Computed values

1. Ba2 Be1 O4 Sr1 in P21/c, no. 14: r2SCAN+rVV10 magnetic moment 0.00 μB per atom
2. TiS2 in Pnma: r2SCAN+rVV10 average volume per atom 19.2 Å³/atom [lab value: TiS2 (C2/m): volume 39.12 Å³/atom (diffraction)]
3. chalcopyrite AgAlS2 in I-42d: r²SCAN average volume per atom 21.2 Å³/atom [lab value: volume 20.80 Å³/atom (diffraction)]
4. Ca4 Nb2 O9 in P21/c, no. 14: a hybrid's calculation of manganese's light (HSE06 ΔSCF on r2SCAN+U's structure, scaled to measurement) Mn²⁺ emission energy 1.7 eV